We ran HSE06 hybrid DFT on the (101) surface plane of digallium pentatelluride (Ga2Te5) [I4/m] (10.3-Å-thick slab) and found that its calculated direct band gap is 1.691 eV. Measurements on Ga2Te5 (I4/m) find a smallest direct gap of 1.36 eV (film, optical absorption corrected for scattering).

We ran DFT (PBEsol) on a Hf2Ge(101) slab [I4/mcm] (8.2-Å-thick slab) and found that its density of states within about 0.2 eV of the Fermi energy is 0.728 states/eV per atom.

We ran AM05 on a Ti2Au2C(10-11) slab [R-3m] (7.9-Å-thick slab) (remark: doubtful) and found that its density of states within about 0.2 eV of the Fermi energy is 0.682 states/eV per atom.

When a nanosheet of boron monoselenide (BSe) [P-3m1] (1L) is calculated with HSEsol, the electron affinity χ is 2.48 eV.

When a nanosheet of Sn3TeSe8 is calculated with r2SCAN meta-GGA, the valence band maximum below the vacuum level is 5.78 eV.

When a nanosheet of manganese(II) bromide (MnBr2) [P6_3mc] (2-layer) is calculated with HSE06 hybrid DFT, the calculated band-gap energy is 3.89 eV. As measured, MnBr2 (P-3m1) has a band gap of 4.4 eV (film, 1 layer, 1.7 K, scanning tunnelling spectroscopy).

When a neutral Pt-on-Ru antisite in Ru2CoPtAl4 [Cmmm] (32-atom cell) is calculated with HSE06 hybrid DFT, the density of states within about 0.4 eV of the Fermi energy is 0.192 states/eV per atom, the electron spin polarization in an energy window around E_F is 5.49 %, the total magnetization of the cell is 3.393 μ_B and the largest on-site spin moment is 1.459 μ_B.

We ran PBEsol+D3 on a SnGe2(001) slab [I4_1/amd] (18.0 Å film with H-terminated surfaces) and found that its density of states within about 0.2 eV of the Fermi energy is 0.043 states/eV per atom.

When a SrPdIn(10-10) slab [P-62m] (6.5-Å-thick slab) is calculated with DFT (PBEsol), the electron work function is 2.67 eV.

When a (100) thin film of Ta2WMn (film thickness ~9 Å, {110}-oriented with respect to the parent cubic axes, Cu in place of the outermost Mn) is calculated with DFT (PBEsol), the density of states within about 0.2 eV of the Fermi energy is 0.820 states/eV per atom.

When In5Sb2PS3 [Pmm2] is calculated with SCAN (remark: doubtful: it includes the strain energy of another functional's geometry), the E_f is -0.40 eV/atom.

We ran MACE-MPA-0 (machine-learned potential) on the neutral Ti_Zr defect in TiZrCN [R3m] (vs. pure elements, 28 atoms/cell) and found that its defect formation enthalpy ΔH_f is 0.04 eV.

When the neutral V_Se defect in Rb2Mn3Se4 [Ibam] (simulation box of 36 atoms) is calculated with r2SCAN meta-GGA (remark: not the ground state), the total magnetization of the cell is 60 μ_B and the largest on-site spin moment is 4.554 μ_B.

When MnAgCuAl [F-43m] is calculated with SOGGA, the total magnetic moment per atom is 0.91 μB/atom.

When a (001) thin film of CaPdIn2 (~8 Å thick) is calculated with LDA (VWN), the density of states within about 0.2 eV of the Fermi energy is 0.695 states/eV per atom.

We ran EAM (force field) on Co2NiAl4 [R3m] and found that its frequency of the lowest Γ-point optical mode (negative values denote imaginary frequencies) is 84.04 cm⁻¹.